Simulation summary

L12 Ga3Lu, under uniaxial strain of +4.5% in the [111] direction | PET-OMat-S (machine-learned potential) (remark: without LO-TO splitting) | highest zone-center phonon frequency 172 cm-1
PdCo2Fe in P2/m | PBEsol | density of states within about 0.2 eV of the Fermi level 0.881 states/eV per atom | mean Fermi velocity 3.050 10⁵ m/s | spin polarisation near the Fermi level -67.05 % | largest spin moment on one atom 2.699 μB
carborundum in P3m1 | GFN1-xTB (tight binding) | volume 11.5 Å³/atom; vs experimental value: SiC (24-layer polytype, R3m): volume = 10.37 Å³/atom (diffraction)
Mg2SrN2 in P4mm | PBEsol | lattice constant a 3.775 Å | lattice constant c 5.686 Å | density 3.366 g/cm³ | mean distance to the nearest neighbour 2.151 Å | shortest distance from N to its first shell of neighbours 2.039 Å | longest distance from N to its first shell of neighbours 2.223 Å
2H-tungsten(IV) telluride, under uniaxial strain of +0.75% in the [1-100] direction | rVV10 | lowest optical phonon at the zone centre (negative if imaginary) 20.78 cm⁻¹
Hg3K2Si2S8 in C2 | PBEsol | formation energy -0.70 eV/atom
LiBiTe2 in R3m | PBEsol | mean electron effective mass 0.32 m_e
In2SeS in P-6m2 | LDA | calculated band gap 0.36 eV
Ag5PS4Cl2 in Amm2, +1% uniaxial strain along [001] | PBEsol | lattice constant a 7.280 Å | lattice constant b 11.07 Å | lattice constant c 6.130 Å | density 5.174 g/cm³ | mean distance to the nearest neighbour 2.320 Å | shortest distance from Ag to its first shell of neighbours 2.459 Å; vs experimental value: Ag5PS4Cl2 (Amm2): a = 7.44, b = 11.17, c = 6.3 Å (single crystal, 296 K, single-crystal X-ray diffraction, on the paper's own axes)
Pd5CoFe6 in P4/mmm | PBEsol | spin polarisation near the Fermi level -60.70 % | largest spin moment on one atom 2.923 μB
AlGaAsSb in P3m1, +3.6% axial strain along [1-100] at fixed cross-section | PBE | calculated band gap 0.00 eV
HfWS3Te in P3m1, P = 1.5 GPa | AM05 | density of states within about 0.2 eV of the Fermi level 0.389 states/eV per atom
Ga3PAs2 in P3m1, sheared by +1.12% between the [1-100] and [0001] axes | GFN1-xTB (tight binding) | energy relative to the unstrained cell 0.255 meV/atom | shear stress 0.317 GPa
PbZrBa2O6 in P4/mmm | r2SCAN | elastic constant C33 291.2 GPa | elastic constant C44 76.17 GPa | Poisson's ratio (Hill average) 0.253 | longitudinal speed of sound in a polycrystal 6.056 km/s | transverse speed of sound in a polycrystal 3.481 km/s | elastic Debye temperature 462.8 K
Ag2PbSnO4 in P-3m1, at 4 GPa | MACE-MPA-0 (machine-learned potential) | volume 16.4 Å³/atom
CdPt3 in Pm-3m, cell parameters taken from Pt3Zn | RPBE | density of states within about 0.2 eV of the Fermi level 0.876 states/eV per atom